formula & space group & system & functional & remark & result & measured \\
\hline
titanium(IV) nitrate (Ti(NO$_3$)$_4$) & P2$_1$/c & - & HSE06+D3 & - & ΔH$_f$ -0.7 eV atom⁻¹ & - \\
AgCuHgSiS$_4$ & I$\bar{4}$ & (110) slab & r2SCAN+rVV10 & - & surface energy γ 0.6 J m⁻² & - \\
Tm$_2$O$_2$(CN$_2$) & P$\bar{3}$m1 & - & r²SCAN & - & bulk modulus K 143 GPa & - \\
ordered Cd$_{0.5}$Zn$_{0.5}$GeP$_2$ & I$\bar{4}$ & - & r2SCAN+rVV10 & - & volume 21 Å³ per atom & - \\
In(SeO$_3$)(OH) & P$\bar{1}$ & (010) slab & r²SCAN & - & E$_{vac}$ − E$_{VBM}$ 7.1 eV & - \\
K$_2$SiAs$_2$ & Ibam & - & HSE & - & calculated minimum direct energy gap 2.09 eV; bandgap calculated with spin–orbit coupling (SOC) 1.70 eV & - \\
Cu$_2$SnTeS$_2$ & Imm2 & - & r²SCAN & - & bulk modulus K 64 GPa & - \\
AgInSeS & I212121 & temperature: 300 & PET-MAD, anharmonic (SCPH), on a structure that the potential relaxed and DFT didn't & - & lowest static phonon frequency in the supercell at 300 K (SCPH, machine-learned potential) 12 1/cm; static frequency of the softest cell-doubling mode at 300 K (SCPH, machine-learned potential) 21 1/cm; lowest static optical phonon frequency at Γ, if that mode is polar (SCPH, ML potential, 300 K) 12 1/cm; σ^A (300 K, SCPH, MLIP, incl. zero-point motion) 0.31; vibrational free energy at 300 K from SCPH with a machine-learned potential -47.6 meV per atom; minimum T with no imaginary phonon modes (SCPH + MLIP) 130 K & - \\
Ca3WO6 & P21/c & - & r²SCAN & - & magnetization M 0.0 μ_B/atom & - \\
Mg$_3$MoO$_6$ & R3 & - & r²SCAN & - & high-frequency dielectric constant ε$_∞$ 4.27 & - \\
MnRhGe & Ima2 & - & r²SCAN & - & avg. imaginary dielectric constant from band-to-band transitions (800–2500 nm) 29.7; mean absorption cross section per unit volume of a small sphere in water at wavelengths from 700 to 1350 nm 4.4 μm² per μm³; mean absorption cross section per unit volume of a small sphere in water at wavelengths from 400 to 700 nm 12.2 μm² per μm³ & - \\
α-tantalum hemicarbide & P$\bar{3}$m1 & - & GGA-PBEsol & - & electrical resistivity of a square nanowire 8 nm wide at 300 K (with SOC) 57.3 micro-ohm cm & - \\
B2 ruthenium aluminide & - & - & r²SCAN & - & 300 K resistivity of 8-nm-wide square nanowires from r2SCAN, corrected for spin-orbit interaction where applicable 11.6 micro-ohm cm; Drude transport lifetime τ$_{tr}$ at T = 300 K 11.2 fs; electrical resistivity due to phonon scattering at 77 K in the Ziman approximation, using r2SCAN with any correction for spin-orbit interaction 0.91 micro-ohm cm; r2SCAN plasma frequency 8.02 eV; r2SCAN phonon-limited temperature coefficient of resistivity α at 300 K with any correction for spin-orbit coupling 0.373 % per K; maximum-to-minimum directional resistivity ratio from r2SCAN with any spin-orbit coupling correction 1.00 & - \\
natisite-type lithium titanium silicate & - & - & AMSET without the carriers' screening of phonons (r2SCAN's bands fitted to HSE06's, with spin-orbit coupling) & - & μ$_h$ (AMSET, 300 K) 3 cm²/Vs; (S²σ)_max for hole doping (AMSET, T = 300 K) 0.7 μW/(cm K²); thermoelectric power from AMSET for 10¹⁹ holes/cm³ at 300 K 302 uV/K; peak p-type ZT at 300 K with an assumed lattice thermal conductivity 0.02; second-best-axis μ$_p$ at 300 K computed with AMSET 3 cm²/Vs; inverse hole lifetime due to polar phonons in the impurity-free crystal at 300 K 414.6 per ps & - \\
3R-tantalum carbosulfide & - & - & optB86b-vdW & - & calculated band gap 0.0 eV & - \\
Y$_2$Ti$_2$Co$_{15}$ & R$\bar{3}$m & (11$\bar{2}$3) slab & r²SCAN & - & surface energy γ 2.1 J m⁻² & - \\
Y4InSe3 & I4/mmm & - & r²SCAN & - & calculated density 5.74 g/cm3; formation energy ΔE$_{cp}$ relative to the most competing phases -4 meV per atom; cohesive energy 5.00 eV atom⁻¹; density of states at the Fermi level 0.25 per eV per atom & - \\
YMoO$_3$ & Pnma & - & r2SCAN+U & - & lowest Γ-point optical vibrational wavenumber 65 1/cm & - \\
HgZrS$_2$ & R$\bar{3}$m & - & rev-vdW-DF2 & - & ΔH$_f$ -1.2 eV atom⁻¹ & - \\
Zr$_2$Te$_3$ & R$\bar{3}$ & (2$\bar{1}$$\bar{1}$6) slab & r²SCAN & - & work function Φ 4.0 eV & - \\
rock-salt SnSe & Fm-3m & - & HSE & without spin-orbit coupling & calculated band gap 0.0 eV & SnSe (layered orthorhombic, Pnma): band gap 0.86 eV (298 K) \\
sodium orthoplumbate (Na$_4$PbO$_4$) & P$\bar{1}$ & - & HSE & - & calculated minimum direct energy gap 2.82 eV; bandgap calculated with spin–orbit coupling (SOC) 2.82 eV & - \\
Rb$_2$SeCl$_6$ & Fm$\bar{3}$m & - & HSE & - & calculated band gap 3.2 eV & - \\
MgNi$_4$O$_8$ & R$\bar{3}$m & temperature: 300, mass of: O, mass: 48.0 & Boltzmann equation in r2SCAN+U, with O's mass set to 48 & without scattering by spins & Tr(κ$_{ph}$)/3 at T = 300 K from the phonon Boltzmann equation at the r2SCAN+U level, with one atomic species assigned a different mass 20.50 W/(m K); largest eigenvalue of the κ$_l$ tensor at 300 K (Peierls–Boltzmann equation, r2SCAN+U, mass of one species rescaled) 27.49 W/(m K); κ$_{lat}$ along the lowest-conductivity axis (T = 300 K, BTE, r²SCAN+U, mass of one atomic species changed) 6.53 W/(m K); lattice thermal conductivity anisotropy ratio κ$_{max}$/κ$_{min}$ at 300 K (BTE, r2SCAN+U, one element's mass changed) 4.21; average isotopically pure lattice thermal conductivity at 300 K (BTE, r2SCAN+U, atomic mass of one element modified) 20.94 W/(m K); r²SCAN+U phonon BTE thermal conductivity in the a direction at 300 K with a modified mass for one atomic species 27.49 W/(m K) & - \\
Sr2Rh12As7 & P-6 & (11-20) surface & r²SCAN & - & surface energy γ 1.4 J m⁻² & - \\
Ge$_3$P$_4$ & P$\bar{4}$3m & - & Boltzmann equation in r2SCAN & - & orientation-averaged phonon thermal conductivity at 300 K from r²SCAN Boltzmann transport calculations 24.62 W/(m K); worst-direction phonon thermal conductivity k$_{ph}$ at 300 K (Boltzmann transport, r2SCAN) 24.62 W/(m K); ratio of maximum to minimum directional lattice thermal conductivity at 300 K from the Boltzmann transport equation with the r2SCAN functional 1.00; ⟨Γ/ω⟩ (phonon BTE, r2SCAN, 300 K) 0.28 %; fractional contribution of intermode tunnelling to κ$_{ph}$ at T = 300 K from the phonon Boltzmann equation in r2SCAN 0.47 % & - \\
triiron aluminide (Fe$_3$Al) & Fm$\bar{3}$m & - & r²SCAN & - & volume 12 Å³ per atom & - \\
Cu$_2$CdO$_4$ & I4$_1$/a & - & r2SCAN+rVV10 & - & magnetization M 0.0 μ_B/atom & - \\
In2Ge2O7 & Fd-3m & (331) surface & r²SCAN & may be polar & surface energy γ 1.5 J m⁻² & - \\
CaZn$_2$Se$_3$ & Cc & - & r²SCAN & - & electronic contribution to the dielectric constant from r2SCAN 5.42 & - \\
ordered CdGe$_{0.5}$Si$_{0.5}$As$_2$ & I$\bar{4}$ & - & r2SCAN with spin-orbit coupling & - & E$_{inv}$ (r2SCAN, negative for inverted bands) 0.62 eV & - \\
L10 NiPt & - & - & r2SCAN+rVV10 & - & max. atomic moment 0.95 μB; spontaneous magnetization 0.57 T; modulus of the electron spin polarization P(E$_F$) 61 %; energy by which FM order is favored over the best competing order 38 meV per magnetic atom & Ni0.5Pt0.5 (alloy, Fm-3m): ordered moment 0.28 μB (for Ni, magnetic diffuse neutron scattering), saturation moment per atom 0.22 μB (average moment per atom) \\